{"formula": "Ni5 Pt1", "sg": "Cmmm, #65", "case": "uniaxial ε_[001] = +2%, ε_⊥ = 0", "xc": "DFT (PBE)", "mean distance to the nearest neighbour [Å]": 2.518, "shortest distance from Ni to its first shell of neighbours [Å]": 2.482, "longest distance from Ni to its first shell of neighbours [Å]": 2.611}
{"formula": "Sb2 Se3", "sg": "C2/m, #12", "xc": "PBE+D4", "volume [Å³ per atom]": 26, "lab value": "Sb2 Se3 (Pnma): volume = 27.09 Å³/atom (diffraction)"}
{"formula": "Ba2AlTaO6", "sg": "P4/mmm", "case": "+1% biaxial strain in the (001) plane", "xc": "HSE06@PBE", "computed band gap [eV]": 2.7}
{"formula": "Mo1 Pd1 Te4", "sg": "P2/m, #10", "case": "lattice fixed to that of PtMoTe4", "xc": "r2SCAN+rVV10", "density of states within about 0.2 eV of the Fermi level [states/eV per atom]": 0.666}
{"formula": "Ca3In", "sg": "Fm-3m", "case": "+1.5% biaxial strain in the (111) plane", "xc": "CHGNet 0.3.0 (machine-learned potential)", "lowest optical phonon at the zone centre (negative if imaginary) [cm⁻¹]": 62.04}
{"formula": "Mg5 O7 Zn2", "sg": "C2/m, #12", "xc": "DFT (PBE)", "hole mass (harmonic mean over directions) [m_e]": 1.584}
{"formula": "Au4 In3 Sn1", "sg": "Pmm2, #25", "case": "uniaxially strained by -1.2% along [001]", "xc": "DFT (PBE)", "computed band gap [eV]": 0.0}
{"formula": "Cr1 Mo2 N4 V1", "sg": "P-6m2, #187", "case": "lattice fixed to that of TaMo2CrN4", "xc": "DFT (r2SCAN)", "remark": "doubtful", "density of states within about 0.2 eV of the Fermi level [states/eV per atom]": 0.503}
{"formula": "LiBaGaF6", "sg": "P312", "xc": "DFT (PBE)", "volume [Å³ per atom]": 15}
{"formula": "C2 Si1 Ta1", "sg": "P3m1, #156", "case": "(0001) in-plane biaxial strain of +3%, no out-of-plane cell relaxation", "xc": "DFT (r2SCAN)", "density of states within about 0.4 eV of the Fermi level [states/eV per atom]": 0.269}
{"formula": "ordered Cd0.5Zn0.5Se", "sg": "P-4m2, #115", "xc": "DFT (PBE)", "remark": "without LO-TO splitting", "highest zone-center phonon frequency [cm⁻¹]": 185}
{"formula": "Ta3 Te8 V1", "sg": "P3m1, #156", "xc": "MACE-MPA-0 (machine-learned potential)", "remark": "doubtful: it includes the strain energy of another functional's geometry", "formation energy [eV per atom]": -0.3}
{"formula": "Cd4MnSe5", "sg": "R3m", "case": "at 2 GPa", "xc": "DFT (PBE)", "density of states within about 0.2 eV of the Fermi level [states/eV per atom]": 0.008, "largest spin moment on one atom [μB]": 4.141}
{"formula": "Br2 Hf1 Sr1", "sg": "P-3m1, #164", "xc": "DFT (PBE)", "remark": "doubtful: it includes the strain energy of another functional's geometry", "formation energy [eV per atom]": -0.6}
{"formula": "Bi1 O6 Sr2 Ta1", "sg": "Pmm2, #25", "xc": "DFT-LDA", "mean electron effective mass [electron masses]": 2.22}
{"formula": "Bi1 O6 Pb2 Ta1", "sg": "Pmm2, #25", "xc": "DFT-LDA", "mean electron effective mass [electron masses]": 0.49}
{"formula": "S1 Se1 Sn1", "case": "two-dimensional structure, -1.6% in-plane biaxial strain", "xc": "DFT (PBE)", "remark": "without LO-TO splitting", "highest zone-center phonon frequency [cm⁻¹]": 321}
{"formula": "ordered InGa0.5Al0.5O3", "sg": "Cm, #8", "case": "lattice fixed to that of Sc2GaAlO6", "xc": "DFT (PBEsol)", "mean distance to the nearest neighbour [Å]": 1.919, "mean distance from the In site to its 6 nearest neighbours [Å]": 2.162}
{"formula": "Lu1 N8 O6 Si6 Y3", "sg": "Cm, #8", "xc": "hybrid DFT (HSE06)", "computed smallest direct gap [eV]": 4.767}
{"formula": "Se1 Te1 W1", "sg": "P-3m1, #164", "xc": "vdW-DF-cx", "computed band gap [eV]": 0.6}
{"formula": "ordered Zr0.25Ti0.75O2", "sg": "P-4m2, #115", "xc": "GFN1-xTB (tight binding)", "mean electron effective mass [electron masses]": 1.15}
{"formula": "Er1 S1", "sg": "P63/mmc, #194", "xc": "PET-OMat-S (machine-learned potential)", "formation energy [eV per atom]": -1.8}
{"formula": "Al2 B1 In1 N4", "sg": "P3m1, #156", "xc": "DFT (PBEsol)", "computed band gap [eV]": 1.1}
{"formula": "Cu1 K1 S4 Y2", "sg": "Cmcm, #63", "case": "biaxial ε_∥ = -0.5%, (001) plane", "xc": "hybrid DFT (HSE06)", "computed smallest direct gap [eV]": 1.994}